Computed values

| crystal | space group | functional | ΔH_f [eV atom⁻¹] | measured |
|---|---|---|---|---|
| kozyrevskite (Cu4O(AsO4)2) | - | r2SCAN | -1.02 | - |
| beta-AgI | P63mc | r2SCAN+rVV10 | -0.25 | formation enthalpy = -61.8 kJ/mol (iodargyrite, 298 K) |
| SrNi2In intermetallic | P63/mmc | r2SCAN | -0.20 | - |
| ordered Rb0.5Na1.5AgBi | Pm | r2SCAN+rVV10 | -0.31 | - |
| Ra2PuO2(PO4)2 | C2/m | r2SCAN | -2.94 | - |
| La2AgCuO2Se2 | P-4m2 | r2SCAN | -2.19 | - |
| Sm2MoO6 | C2/c | r2SCAN | -3.17 | - |
| La6RhSb2 (lanthanum rhodium antimonide) | P-62m | r2SCAN+rVV10 | -0.89 | - |
| Pd9Au2Sn intermetallic | P4/mmm | r2SCAN | -0.21 | - |
| CoPdAs (cobalt palladium arsenide) | P4/nmm | r2SCAN | -0.28 | - |
| Zr4InPN2 | P-6m2 | r2SCAN | -1.44 | - |
| Ba(BrO3)2 | C2/c | r2SCAN | -0.75 | formation enthalpy = -752.7 kJ/mol, or -0.8668 eV/atom (compiled standard thermochemical table) |
| RbRe3Cl10 | C2/m | r2SCAN+rVV10 | -1.13 | - |
| Y6Au5 | Immm | r2SCAN | -0.81 | - |
| C13H8I2O | Ccc2 | r2SCAN+rVV10 | 0.01 | - |
| BaMgHgBi2 intermetallic | P3m1 | r2SCAN+rVV10 | -0.59 | - |